Simulation summary

Formula	Space group	Case	Method	Remark	Volume per atom [Å³/atom]	experiment
Nb2VZn	P4/mmm	-	rVV10	-	16	-
SrRhSb	P63/mmc	-	BEEF-vdW	-	27	-
BiIn₆Ba₂Sb	No. 38	-	PET-OMat-S (machine-learned potential)	doubtful: it relaxed to a cell whose proportions differ from the given one's by over 8%	34	-
FeVNb	No. 74	-	MACE-MPA-0 (machine-learned potential)	-	14	-
β-germanium(IV) nitride	No. 176	-	DFT-PBEsol	-	12	-
Pb5S2Se2Te	R3m	-	PET-OMat-S (machine-learned potential)	-	30	-
ordered Ga₀.₂In₀.₈N	No. 119	-	revPBE0	-	15	-
ordered Mo₀.₅W₀.₅Ge₂	No. 65	-	DFT-r2SCAN	-	15	-
ordered AlPSe₂.₅S₀.₅	No. 8	-	r2SCAN+D3(BJ)	-	25	-
BiAu₃Na₂KSb	No. 160	-	PET-OMat-S+D3(BJ) (machine-learned potential)	-	26	-
wurtzite GaN	P63mc	-	DFT-HSE06	-	11	volume = 11.52 Å³/atom (diffraction)
GaFe₅	No. 12	+1.6% uniaxial strain along [010]	DFT-r2SCAN	-	12	-
tantalum phosphide	No. 160	-	DFT-PBEsol	-	16	-
FeB-type hafnium monosilicide	-	-	DFT (LDA)	-	16	volume = 16.97 Å³/atom (diffraction)
Ni₅Ta	No. 189	-1.5% uniaxial strain along [0001]	MACE-MPA-0 (machine-learned potential)	-	12	-
Ca2SeS	R-3m	-	DFT-r2SCAN	-	25	-
GaPtZrLi	No. 216	+4.5% biaxial strain in the (001) plane	SCAN+rVV10	-	16	-
ordered Rb₀.₅Li₀.₅GaS₂	No. 82	-	GAM	-	25	-
NaSbTe₂	No. 160	-	PET-MAD-S 1.6 (machine-learned potential)	-	32	-
AlIn₂BSb₄	No. 38	-	DFT-PBEsol	-	29	-
YTeF	No. 186	-	SCAN+rVV10	-	24	-
Au₄ScY₃	No. 123	-	DFT-HSE06	-	22	-
AuPS₂	No. 8	-	r2SCAN+D4	-	22	-
ordered Sn₀.₄Ge₀.₆	No. 12	-	GFN1-xTB (tight binding)	-	27	-